Computed values

PBEsol+DMFT run on SrRuHgH6 in R3m finished: theoretical bandgap = 2.28 eV
HSE06 run on Hg4S2SeTe in I-42m finished: theoretical bandgap = 0.00 eV
rVV10 run on Sn2S3Te in P-3m1, ε_biax = +1% in the (0001) plane, all other strains zero finished: theoretical bandgap = 0.34 eV
LDA (VWN) run on As2S2Te in R3m finished: theoretical bandgap = 0.73 eV
HSE06 run on Ba3SrCu4Sb4 in C2/m (remark: doubtful) finished: theoretical bandgap = 0.36 eV
PBEsol run on HgSnN2 in I-42d finished: theoretical bandgap = 0.00 eV
r²SCAN+SOC run on Ti3TaIn2 in P4/mmm, under 10 GPa pressure finished: theoretical bandgap = 0.00 eV
r2SCAN run on Bi4SeTe5 in R-3m, +1.6% uniaxial deformation along [1-100] finished: theoretical bandgap = 0.48 eV
GLLB-SC run on BaSeBr in Immm, -4.5% uniaxial strain along [010], other dimensions held finished: theoretical bandgap = 2.69 eV
r²SCAN0 run on TiPdGe in F-43m finished: theoretical bandgap = 1.75 eV
PBE0-1/3 run on LiAgPb2Cl6 in R3 finished: theoretical bandgap = 6.05 eV
HSE06 run on Zn5S2SeTe2 in I-4m2 finished: theoretical bandgap = 2.00 eV
PBEsol run on W2NbIr in P4_2/mmc, in the Ta2NbIr lattice finished: theoretical bandgap = 0.00 eV
DD-RSH-CAM+SOC run on Ra2SrWO6 in C2/m finished: theoretical bandgap = 5.58 eV
PBEsol0 run on wolframite NiWO4, ε_biax = +2% in the (001) plane, all other strains zero (remark: not the ground state) finished: theoretical bandgap = 4.35 eV [experimental value: unstrained NiWO4 (wolframite, P2/c): band gap 2.97 eV]
HSE06 run on BaHfN2 in P4/nmm finished: theoretical bandgap = 2.30 eV [experimental value: band gap 2.17 eV (polycrystal, optical absorption edge)]
GW (G0W0 from PBEsol) run on B2 RhAl in Pm-3m, -1% (110) biaxial strain finished: theoretical bandgap = 0.00 eV
PBEsol run on rhombohedral Al4C3, -0.5% uniaxial deformation along [1-100] finished: theoretical bandgap = 1.18 eV [experimental value: unstrained Al4C3 (R-3m): band gap 2.3 eV (single crystal, optical absorption)]
rSCAN run on MoAu in Pmmn finished: theoretical bandgap = 0.00 eV
HSE06 run on Ti2CuAg3 in P-6m2, -1.5% (11-20) biaxial strain finished: theoretical bandgap = 0.00 eV
DD-r²SCANH+SOC run on Be2CdZnTe4 in P3m1 finished: theoretical bandgap = 2.14 eV
LDA run on ZnAu2Al in P63/mmc finished: theoretical bandgap = 0.00 eV
HSE06 run on In2Ga5P3Bi4 in R3m, on the lattice of In2Ga5P3Sb4 finished: theoretical bandgap = 0.00 eV
HSE06 run on La2AlInO6 in R-3 finished: theoretical bandgap = 5.93 eV
HSE06 run on Nb2GaAl3 in R-3m, in the Hf2GaAl3 lattice finished: theoretical bandgap = 0.00 eV
r²SCAN+SOC run on Sc3InO in Pm-3m finished: theoretical bandgap = 0.00 eV
HISS run on Hf2B in R3m finished: theoretical bandgap = 0.00 eV
DD-r²SCANH run on CaCdZn2S4 in Amm2 finished: theoretical bandgap = 3.43 eV
HSE06 run on WS in I41md, on the lattice of NbS finished: theoretical bandgap = 0.00 eV
HSE06 run on LaAgMgCd4 in P4/mmm finished: theoretical bandgap = 0.00 eV
DD-RSH-CAM run on ZnCN2 in R-3m finished: theoretical bandgap = 4.61 eV [experimental value: ZnCN2 (I-42d): band gap 4.32 eV (indirect gap)]
HSE06 run on PrIrPt in Imma, -1% uniaxial deformation along [100] finished: theoretical bandgap = 0.00 eV